| crystal | symmetry | functional | bulk modulus B_0 [GPa] | experimental value |
|---|---|---|---|---|
| V2GeC | P63/mmc | DFT (PBEsol) | 199 | bulk modulus 165 GPa (MAX phase) |
| rock-salt YbSe | Fm-3m | OFR2 | 58 | bulk modulus 61 GPa |
| grossular (Ca3Al2Si3O12) | - | SCAN | 174 | bulk modulus 167.8 GPa (cubic garnet, single crystal, resonant ultrasound spectroscopy) |
| L12 NbRh3 | - | r2SCAN0 | 304 | - |